First-principles data

compound	space group	method	remark	result	experimental value
AgBiP2Se6	R-3	r²SCAN	-	lattice constant a 6.711 Å; lattice constant c 41.838 Å	a = 6.652, c = 39.615 Å (single crystal, 298 K, single-crystal X-ray diffraction)
hcp Tb	P63/mmc	revPBE+D3	4f moments left out	spin moment of Tb 0.00 μB	ordered moment = 9.5 μB (hcp, for Tb, neutron diffraction)